Computed values

With DFT-r2SCAN, we obtain for PdTe2 (space group P-3m1) a volume of 25 Å³ per atom. Measurements on it find a volume of 23.90 Å³/atom (113 K, diffraction).
With DFT-r2SCAN, we obtain for A15 Cr a density of 7.54 g/cm³, an energy above competing phases of 355 meV/atom, a cohesive energy of 3.13 eV/atom and a states at Fermi level of 0.46 per eV per atom. Experimentally, it has a density of 7.152 g/cm³ (Cr3Si type). Experimentally, Cr (Im-3m) has a cohesive energy of 397 kJ/mol (atomization energy).
Calculations on orthorhombic LaBO3 with DFT-HSE06 yield a net magnetic moment of 0.0 μB per atom.
With r2SCAN+rVV10, we obtain for Lu6Al2C (space group Fm-3m) a shear modulus of 55 GPa and a Young's modulus of 131 GPa.
With DFT-HSE06, we obtain for Rb2Zn5As4 (space group No. 63) a calculated least direct gap of 1.34 eV and a calculated band gap with spin-orbit coupling of 0.91 eV.
Calculations on CoCr2Se4 (space group No. 12) with DFT-HSE06 yield a calculated band gap of 1.3 eV.
Calculations on an interstitial F atom (F_i) in GeS2 (space group No. 122) with the study of a defect (r2SCAN, against HSE06's band edges) yield a defect's formation energy in mid-gap, under the growth that favours it of 1.32 eV and an interstitial's formation energy in mid-gap, from its element of -1.54 eV.
With band alignment (HSE06, as a correction to r2SCAN+rVV10), we obtain for the ZnZrNb2O8 (101) surface (space group No. 3) (remark: a learned potential puts a cut that couldn't be used 0.21 J/m² lower) a limiting barrier from silicon by HSE06 of 0.70 eV, a barrier for holes from silicon by HSE06 at the most stable face of 3.01 eV and a barrier for electrons from silicon by HSE06 at the most stable face of 0.70 eV.
Calculations on tetragonal BiOI with HSE06+D3 yield a calculated band gap of 2.4 eV. Experimentally, BiOI (P4/nmm) has a band gap of 1.78 eV (p-type).
With DFT-r2SCAN, we obtain for Pd3Ga (space group I4/mmm) a shear modulus of 29 GPa and a Young's modulus of 84 GPa.
Calculations on Ca3Ga2O6 (space group No. 139) with DFT-r2SCAN yield a net magnetic moment of 0.0 μB per atom.
With DFT-r2SCAN, we obtain for an interstitial Ni atom (Ni_i) in Hf5Si4 (space group No. 92) a binding energy of one added Ni atom of -1.11 eV, a volume that one added Ni atom takes up of 13.5 Å³ and a change of the cell's net moment with one Ni atom added of 0.00 μB.
Calculations on the (101) surface of YPdSn (space group Pnma) with RPBE yield an adsorption energy of C by RPBE of 2.81 eV, an adsorption energy of CH3 by RPBE of 0.66 eV and an adsorption energy of C less that of CH3 by RPBE of 2.15 eV.
Calculations on the (010) surface of Hf3SiC (space group Cmcm) with DFT-r2SCAN yield a work function of 4.8 eV.
With DFT-r2SCAN, we obtain for the Pd2Cu13 (1-21) surface (space group No. 2) a work function of 4.8 eV.
Calculations on CrSbO4 (space group No. 65) with r2SCAN+U yield a net magnetic moment of 0.0 μB per atom.